Simulation summary

1. AgIrO$_{6}$Pt$_{2}$ in R3: r2SCAN+rVV10 (remark: doubtful: the gap is so narrow that the bands may be crossed or inverted) calculated band gap 0.12 eV
2. As$_{9}$Cs$_{2}$Hg$_{12}$Rb in Cmmm: DFT (PBEsol) formation energy -0.02 eV per atom
3. Br$_{3}$HSi in P6$_{3}$, pressure: 4 GPa: r2SCAN+D3(BJ) (remark: without LO-TO splitting) highest zone-center phonon frequency 2380 cm⁻¹
4. TlAg2BiCl6 in R-3: DFT (r2SCAN) volume 31.2 Å³ per atom
5. beta-GaSe in P63/mmc, -1% uniaxial strain along [0001]: B3LYP onset of strong absorption (10 per μm) 3.824 eV, reflectance at 589 nm 22.37 %, refractive index at 589 nm 2.795, extinction coefficient at 589 nm 0.004, refractive index at 193 nm 2.045, extinction coefficient at 193 nm 2.183 [observed: unstrained GaSe (phase not stated): refractive index = 2.6 (mid-infrared)]
6. MnFeCo3Ni2Pd in C2/c: PET-OMat-S (machine-learned potential) formation energy 0.00 eV per atom
7. bixbyite In2O3 in Ia-3: DFT (r2SCAN) volume 13.2 Å³ per atom [observed: volume = 12.94 Å³/atom (diffraction)]
8. CdN3 in P21/c: PET-OMat-S+D3(BJ) (machine-learned potential) (remark: without LO-TO splitting) highest zone-center phonon frequency 2277 cm⁻¹